PBEsol gives a Zn atom occupying a Mg lattice site in AuMgBa$_{2}$ [R3m] (1/7 substitution) a density of states N(E) averaged over approximately E$_{F}$ ± 0.4 eV of 0.923 states/eV per atom.
r2SCAN+D3(BJ) gives an Al$_{2}$GaN$_{2}$P(11$\bar{2}$0) slab [P3m1] (5.0 Å slab) an ionization potential (IP) of 5.29 eV.
PBEsol+DMFT gives Ni$_{3}$Co$_{3}$Zr$_{2}$ [Pmmm] a largest persistent d-electron local moment in the paramagnet of 0.474 μ_B, a largest instantaneous d-electron local moment of 1.464 μ_B and a quasiparticle mass renormalisation of 1.694.
r2SCAN gives a neutral Ar interstitial in CsNa2Bi [R-3m] (32-atom cell, from the pure elements) an E$_{form}$ of 0.52 eV.
N12 predicts that the (11-20) surface of Hg2Zn3SeTe4 [R3m] (6.5 Å film) has an electron affinity χ of 3.76 eV.
OFR2 gives CaCu4Al8 [C2/m] a density of states N(E) averaged over approximately E$_{F}$ ± 0.4 eV of 0.237 states/eV per atom.
r2SCAN gives a Ta atom occupying an Al lattice site (next to 3 C) in Al$_{8}$C$_{3}$N$_{4}$ [R$\bar{3}$m] (1/24 substitution) a density of states N(E) averaged over approximately E$_{F}$ ± 0.4 eV of 0.110 states/eV per atom.
r2SCAN gives a Zn$_{3}$MgTe$_{4}$(11$\bar{2}$0) slab [P3m1] (4.3 Å slab) an electron affinity χ of 2.70 eV.
HSE12s+SOC predicts that an ultrathin sheet of HfSeH$_{2}$ [R$\bar{3}$m] (2-layer) has an ionization potential (IP) of 6.02 eV.
r2SCAN predicts that a CuFe$_{4}$Hf$_{5}$(1 0 1) slab [P4/mmm] (9.1 Å slab) has a computed E$_{g}$ of 0.00 eV.
r2SCAN gives RhCoZnAl [F-43m] a density of states N(E) averaged over approximately E$_{F}$ ± 0.2 eV of 0.369 states/eV per atom and an average v$_{F}$ of 5.894 10⁵ m/s.
r2SCAN gives CdAgCuSiS$_{2}$Te$_{2}$ [C2] an effective mass of electrons of 0.17 m₀.
In experiments on TiBa2O4 (P21/c), the formation enthalpy is -2243 kJ/mol. optB88-vdW predicts that TiBa$_{2}$O$_{4}$ [P2$_{1}$/c] (remark: doubtful: it includes the strain energy of another functional's geometry) has a ΔE$_{f}$ of -3.44 eV per atom.
HSE06 predicts that a HgSe(1 0 0) slab [Pmn2$_{1}$] (3.9 Å slab) has a γ$_{surf}$ of -0.02 J m-2.
r2SCAN+SOC gives an Ag atom occupying a Mg lattice site in Y$_{3}$Mg$_{4}$Sr [P4/mmm] (1/16 substitution) (remark: doubtful: it includes the strain energy of another functional's geometry) a substitution energy E$_{sub}$ of -0.29 eV.
LDA predicts that a Bi atom occupying a Sc lattice site in Sc$_{2}$AsSe [P6$_{3}$/mmc] (with 6.25% bismuth) has a density of states N(E) averaged over approximately E$_{F}$ ± 0.4 eV of 0.452 states/eV per atom.